Calculated properties

CoCu3Al4 [P3m1]
functional: DFT (PBE)
volume: 13.6 Å³/atom

NaLiTa2S6 [R32], at 10 GPa
functional: PET-OMAD-S+D3(BJ) (machine-learned potential)
volume: 17.3 Å³/atom

3R-MoSe2 [R3m], -1.5% biaxial strain in the (0001) plane
functional: PBE+D3(BJ)
volume: 19.3 Å³/atom

Na3OCl [Pm-3m]
functional: DFT (PBE)
volume: 19.0 Å³/atom
lab value: volume 18.18 Å³/atom (diffraction)